formula, symmetry, theory, calculated band gap Eg [eV], experiment
Fe2NiB2, "P4/mbm, No. 127", r2SCAN, 0.00, -
FrF3, "P212121, No. 19", HSE06, 4.19, -
VB4O7, "Cmcm, No. 63", r²SCAN+U, 2.53, -
orthorhombic Sr2Ge, Pnma, GW (G0W0 from r²SCAN), 0.95, -
Li2NiP2S6, P312, HSE06, 2.81, -
Ba5Ga6O14, "Cmc21, No. 36", r2SCAN, 3.52, -
Y3BiSb2, "Immm, No. 71", HSE06, 0.00, -
Fe6NiP4, P-6m2, HSE06, 0.00, -
Sr2CoPdN, "P4/mmm, No. 123", r2SCAN, 0.00, -
AgSbSO2F6, P21/c, r2SCAN, 2.68, -
Cs2NaNiF6, "C2/m, No. 12", HSE06, 2.86, -
SrGa2Sn2, "I4/mmm, No. 139", HSE06, 0.00, -
Rb6ZnCoO5, "Cm, No. 8", HSE06, 2.27, -
C2H5BrN6PbS, P21/c, r²SCAN+rVV10, 3.42, -
CsTaBr6, F-43m, HSE06, 2.86, -
SrBe2Si2O7, "Pmn21, No. 31", HSE06, 7.36, -
UBi2, "P4/nmm, No. 129", r²SCAN+rVV10, 0.00, "band gap = 0 eV (a metal, no gap)"
Ba6AsTe2I3, "C2/m, No. 12", r²SCAN+rVV10, 0.00, -
Rb3(SeO4)F, "P-43m, No. 215", r2SCAN, 4.82, -
KNaPa2S5, "I4/mcm, No. 140", r2SCAN, 0.00, -
In3SeF7, "P3m1, No. 156", HSE06, 3.88, -
C16H22N2, P-1, r²SCAN+rVV10, 3.43, -
HgP2, "P-3m1, No. 164", GW (G0W0 from HSE06), 0.52, -
Ba3Lu2WO9, "P-3m1, No. 164", r2SCAN, 2.64, -